* Pb3CdSe4 (P4/mmm, tetragonal): GFN1-xTB (tight binding) minimum optical phonon frequency ω_min at the Γ point (imaginary modes negative) 29.41 cm-1
* Ba4Zn2PNAs2 (Pm, monoclinic), -1.5% (001) biaxial strain, out-of-plane dimension fixed: HSE06 hybrid DFT theoretical smallest valence-to-conduction band gap at the same k-point 1.110 eV
* InVO4 (indium vanadate) (I4_1/a, tetragonal): r2SCAN meta-GGA E_f -2.26 eV atom⁻¹
* half-Heusler TiPtSn (F-43m, cubic): DFT (PBEsol) crystal density 10.30 g/cm^3, average nearest-neighbor distance ⟨d_NN⟩ 2.666 Å, cell length a 6.156 Å, mean bond length between the Ti site and its 4 nearest neighbours 2.666 Å [expt.: a = 6.16 Å (diffraction)]
* n-decane (C10H22), P = 1.5 GPa: BEEF-vdW theoretical band gap E_g 7.12 eV
* Ti5Ir3Ga2 (P3m1, trigonal), in the Ti5Cu3Ga2 lattice: DFT (PBEsol) electronic density of states near the Fermi level (within about 0.2 eV) 1.012 states/eV per atom
* V2ReS6 (Cm, monoclinic): r2SCAN+D3(BJ) E_f -1.03 eV atom⁻¹
* CrCl2 (chromium(II) chloride) (Cmc2_1, orthorhombic): B1WC (remark: not the ground state) theoretical band gap E_g 2.75 eV
* Ti2CrIr2NiAl2 (P-4m2): DFT (PBEsol) E_f -0.74 eV atom⁻¹
* Re2MoSe4Te2 (P3m1, trigonal): r2SCAN+rVV10 volume 23.3 Å3/atom
* Ta4CrW3N4 (I4mm, tetragonal), +3% (001) biaxial strain, out-of-plane dimension fixed: r2SCAN meta-GGA average nearest-neighbor distance ⟨d_NN⟩ 2.191 Å, minimum distance from Cr to its nearest neighbors 2.100 Å, maximum first-shell bond length around chromium 2.100 Å
* Na2PdF3Cl (Amm2, orthorhombic): DFT (PBEsol) (remark: without LO-TO splitting) ω_max(Γ) 521 cm-1
* Ti2TaNbRu2Al10 (I4/mmm, tetragonal): DFT (PBEsol) volume 15.2 Å3/atom
* HfTiMoPd (P4mm, tetragonal): PET-OMat-S (machine-learned potential) minimum optical phonon frequency ω_min at the Γ point (imaginary modes negative) 102.6 cm-1
* Ge10Sn3SiC2 (Cm, monoclinic): r2SCAN meta-GGA cell length a 13.61 Å, unit cell dimension b 7.834 Å, c-axis length 7.883 Å, crystal density 5.471 g/cm^3, average nearest-neighbor distance ⟨d_NN⟩ 2.259 Å, lattice angle β of the conventional cell 125.0 deg
* Ti2TaMoC3 (P-1): HSE06 hybrid DFT volume 11.6 Å3/atom
* CH6N3O4Re (P-1, triclinic): r2SCAN+rVV10 median energy of optical transitions 8.367 eV
* AlIn3N3As (Pm, monoclinic): HSE06 hybrid DFT theoretical band gap E_g 0.00 eV
* Co8RuIr (P3m1, trigonal): SevenNet-0 (machine-learned potential) volume 11.8 Å3/atom
* Ru2Al3 (I4/mmm, tetragonal), ε_[100] = -0.75%, uniaxial: r2SCAN-L (remark: doubtful: the average over energy may be far from the value at the Fermi level itself, and can even change the other way) electronic density of states near the Fermi level (within about 0.2 eV) 0.255 states/eV per atom
* C4H10N2O4 (P2_12_12_1, orthorhombic), P = 8 GPa: HSE06+D3(BJ) minimum optical phonon frequency ω_min at the Γ point (imaginary modes negative) 52.41 cm-1
* Ni5Ag3In4 (P3m1): r2SCAN-L electronic density of states near the Fermi level (within about 0.4 eV) 0.627 states/eV per atom
* PdSn3Bi3 (I4mm): DFT-LDA electronic density of states near the Fermi level (within about 0.2 eV) 0.538 states/eV per atom
* In2Sn3S3Te3 (R3m): r2SCAN+rVV10 electronic density of states near the Fermi level (within about 0.4 eV) 0.252 states/eV per atom
* L12 YPd3 (Pm-3m): rev-vdW-DF2 volume 17.3 Å3/atom [expt.: volume = 16.74 Å³/atom (diffraction)]
* ScV2In4 (I4/mmm, tetragonal), P = 8 GPa: r2SCAN meta-GGA cell length a 6.883 Å, c-axis length 5.412 Å, crystal density 7.853 g/cm^3, average nearest-neighbor distance ⟨d_NN⟩ 2.788 Å, mean bond length between the In site and its 9 nearest neighbours 2.831 Å
* Ta2Si2CGe3 (Cmm2, orthorhombic): DFT (PBEsol) volume 17.2 Å3/atom
* Cu3AgTiTe4 (I222, orthorhombic), (001) in-plane biaxial strain of -0.8%: PET-OMAD-S (machine-learned potential) volume 24.0 Å3/atom
* Na2TlPO4 (I-42m, tetragonal): BLYP CBM effective mass 0.68 m0
* Pd5AuAgIn5 (Cm, monoclinic), (100) in-plane biaxial strain of +1%: r2SCAN meta-GGA maximum first-shell bond length around palladium 2.923 Å, (100) out-of-plane strain -0.864 %
* PbMg2O3 (Immm): SCAN0 theoretical band gap E_g 3.59 eV
* Ruddlesden–Popper Sr3V2O7, P = 4.5 GPa: DFT-LDA electronic density of states near the Fermi level (within about 0.4 eV) 0.312 states/eV per atom, highest spin moment of any atom 0.000 μ_B